Simulation summary

When LaAgAl3 (I4mm) is calculated with r²SCAN, the plasma frequency is 4.03 eV, the rms Fermi velocity is 7.17 ×10⁵ m/s, the resistivity times mean free path is 22.9 ×10⁻¹⁶ Ω m², the lowest plasma frequency is 3.58 eV, the highest plasma frequency is 4.24 eV and the resistivity times mean free path along best axis is 21.6 ×10⁻¹⁶ Ω m².

We ran r²SCAN+rVV10 on CuSb6O8(SO4)2 (P-1) and found that its mean Bader charge (Cu) is 1.21 e, its mean Bader charge (Sb) is 2.04 e, its mean Bader charge (O) is -1.35 e and its mean Bader charge (S) is 4.04 e.

When FrCmTe2 (R-3m) is calculated with r²SCAN+rVV10, the sizes of spin moments (with spin-orbit coupling, Cm) is 6.69 μB.

When La2Be2SiO7 (P-42_1m) is calculated with r²SCAN, the formation energy is -3.40 eV per atom.

When NaNp2F9 (Pnma) is calculated with r²SCAN+U, the volume is 13.9 Å³ per atom. As measured, it has a volume of 14.08 Å³/atom (diffraction).

When SrSc2Se4 (Pnma) is calculated with r²SCAN+rVV10, the electrons per atom (filled shells, Sc 3d) is 1.6, the electrons per atom (filled shells, Se 4p) is 4.9 and the band centre from the valence band top (filled shells, Se 4p) is -2.28 eV.

When C9H20Cl4N4O2Si (P21) is calculated with r²SCAN+rVV10, the formation energy is -0.28 eV per atom.

When NbRu2P12 (C2/c) is calculated with r²SCAN, the field gradient Vzz (Nb) is -4.71 ×10²¹ V/m², the field gradient's asymmetry (Nb) is 0.38, the quadrupole coupling size (Nb) is 36.5 MHz, the highest NQR line (Nb) is 6.01 MHz, the field gradient Vzz (Ru) is 6.18 ×10²¹ V/m² and the field gradient's asymmetry (Ru) is 0.68.